Computed values

| crystal | symmetry | system | measured | theory | remark | result |
|---|---|---|---|---|---|---|
| Pb2ZrSnO6 | Amm2 | -3% biaxial strain in the (100) plane, other dimensions held | - | DFT (r2SCAN) | doubtful | energy relative to the unstrained structure 30.68 meV per atom |
| monoclinic Cu2Sc2S3Se | C2, no. 5 | - | - | DFT (PBEsol) | doubtful | hole effective mass (harmonic mean over directions) 1.508 m₀ |
| wurtzite ZnS | - | under +1.2% shear between [11-20] and [1-100] | unstrained ZnS (F-43m): highest zone-centre phonon 277 cm⁻¹ (Raman scattering at room temperature) | PET-OMat-S (machine-learned potential) | without LO-TO splitting | ω_max(Γ) 323 1/cm |
| IrNiAs | P4/nmm | - | - | DFT (PBEsol) | - | atomic volume 13.1 Å³/atom |
| Ga4Al4N5P3 | Pm | - | - | DFT (PBE) | - | a-axis lattice constant 4.783 Å; lattice parameter b 3.440 Å; unit-cell edge length c 13.97 Å; crystallographic density Dx 3.971 g/cm3; ⟨dNN⟩ 2.008 Å; angle between the a and c axes of the conventional cell 90.32 deg |
| WS2 | - | sheet, +2% uniaxial strain in its plane, at right angles to a shortest lattice vector, other dimensions held | - | DFT (PBE) | - | electron affinity χ 4.08 eV |
| hexagonal TiMoN2 | P6_3/mmc, no. 194 | (0001) in-plane biaxial strain of -3%, no out-of-plane cell relaxation | - | DFT (PBE) | - | ⟨dNN⟩ 2.115 Å; smallest first-neighbour distance of nitrogen 2.103 Å; d_max from N to its first coordination shell 2.149 Å |
| tetragonal SrMoN2 | P4/nmm, no. 129 | P = 20 GPa | - | SevenNet-l3i5 (machine-learned potential) | - | atomic volume 13.4 Å³/atom |
| AgPd2Au | Cmmm | - | - | DFT (LDA) | - | crystallographic density Dx 13.99 g/cm3; ⟨dNN⟩ 2.712 Å; a-axis lattice constant 2.844 Å; lattice parameter b 4.649 Å; unit-cell edge length c 9.292 Å; mean distance between the palladium site and the 10 closest atoms 2.748 Å |
| orthorhombic Sc7GaN8 | Cmmm, no. 65 | - | - | PET-OMAD-S (machine-learned potential) | without LO-TO splitting | ω_max(Γ) 654 1/cm |
| In2TeSe | P-6m2 | - | - | hybrid DFT (HSE06) | - | calculated bandgap energy 0.70 eV |
| monoclinic Pt4Si3Ge | Pm, no. 6 | -3% (001) biaxial strain | - | DFT (r2SCAN) | - | atomic volume 15.0 Å³/atom |
| orthorhombic KNa2Cl3 | Immm, no. 71 | - | - | DFT (LDA) | - | formation enthalpy -2.11 eV/atom |
| orthorhombic ZrGeO4 | Pmn2_1, no. 31 | - | - | MACE-MPA-0+D3(BJ) (machine-learned potential) | - | Voigt–Reuss–Hill shear modulus 90.52 GPa; Hill-averaged Young's modulus 236.0 GPa; Hill-averaged Poisson ratio 0.304; longitudinal sound velocity vl (polycrystalline) 7.594 km/s; speed of sound (shear waves, polycrystal) 4.032 km/s; Debye temperature ΘD from the average sound velocity 597.4 K |
| trigonal Co3Ni4Al4 | P3m1, no. 156 | - | - | MACE-MPA-0 (machine-learned potential) | - | Voigt–Reuss–Hill shear modulus 54.31 GPa; Hill-averaged Young's modulus 146.4 GPa; C11 261.6 GPa; C12 141.3 GPa; C13 86.07 GPa; C33 290.3 GPa |
| trigonal NbMoS4 | P-3m1, no. 164 | -0.8% (0001) biaxial strain | - | r2SCAN+D3(BJ) | doubtful: the average over energy may be far from the value at the Fermi level itself, and can even change the other way | mean density of states in a window of roughly ±0.4 eV centred on EF 0.338 states/eV per atom |
| Zn3NiBr8 | - | sheet | - | hybrid DFT (HSE06) | - | calculated bandgap energy 3.57 eV |
| famatinite Ga3AlAs4 | - | - | - | DFT (PBEsol) | - | atomic volume 23.0 Å³/atom |
| monoclinic CuGaSeTe | Cc, no. 9 | +2% (100) biaxial strain | - | DFT (PBE) | - | energy relative to the unstrained structure 6.588 meV per atom; average of the two in-plane principal stresses (tension taken as positive) 2.069 GPa |
| monoclinic MoTiNiAl6 | P2, no. 3 | P = 7.5 GPa | - | DFT (PBE) | - | atomic volume 14.5 Å³/atom |
| trigonal AuAlTe2 | P3m1, no. 156 | - | - | BLYP | - | mean density of states in a window of roughly ±0.2 eV centred on EF 0.213 states/eV per atom; mean Fermi speed 2.872 10⁵ m/s |
| RhCoAl2 | P4/mmm | -1.5% uniaxial strain along [100] | - | DFT (PBE) | - | unit-cell edge length c 2.967 Å; crystallographic density Dx 7.131 g/cm3; ⟨dNN⟩ 2.523 Å; smallest first-neighbour distance of aluminum 2.523 Å; d_max from Al to its first coordination shell 2.550 Å; avg. transverse strain εT 0.416 % |
| AgAlSeTe | Cc | -3.6% biaxial strain in the (001) plane | - | DFT (PBE) | - | d_max from Ag to its first coordination shell 2.766 Å; strain along the (001) plane normal 4.789 % |
| monoclinic LaTi2BiO6 | Cm, no. 8 | - | - | SevenNet-l3i5 (machine-learned potential) | without LO-TO splitting | ω_max(Γ) 603 1/cm |
| RhNiCu | I4mm | -1% biaxial strain in the (001) plane | - | rSCAN | - | calculated bandgap energy 0.00 eV |
| trigonal Ge2SbScTe5 | P3m1, no. 156 | cell parameters taken from Ge2SbGaTe5 | - | HSEsol | doubtful: the step to a band edge, which was taken from another method's bands, may not hold here | calculated smallest valence-to-conduction band gap at the same k-point 0.507 eV |
| orthorhombic SnO2 | C222_1, no. 20 | cell parameters taken from TiO2 | unstrained SnO2 (P42/mnm): band gap 3.64 eV | DFT (PBE) | - | calculated bandgap energy 2.00 eV |
| orthorhombic Rb2Se5 | P2_12_12_1, no. 19 | cell parameters taken from Cs2Se5 | - | PBEsol+D3(BJ) | - | effective mass of electrons 1.77 m₀ |
| hexagonal Co2Pt2SiGe | P-6m2, no. 187 | - | - | DFT (PBEsol) | - | net spin moment 0.23 Bohr magnetons per atom |
| rock-salt AlN | - | -1.5% (110) biaxial strain | - | DFT (PBE) | - | energy relative to the unstrained structure 8.321 meV per atom; average of the two in-plane principal stresses (tension taken as positive) -10.48 GPa |
| ZnGa2Se4 | I-4 | on the lattice of CdGa2Se4 | unstrained ZnGa2Se4 (defect chalcopyrite, I-4): band gap 2.2 eV (298 K, approximate) | PBE+U | - | calculated bandgap energy 1.29 eV |
| Zn3Bi2 | Pn-3m | - | - | DFT (LDA) | - | mean density of states in a window of roughly ±0.2 eV centred on EF 0.215 states/eV per atom |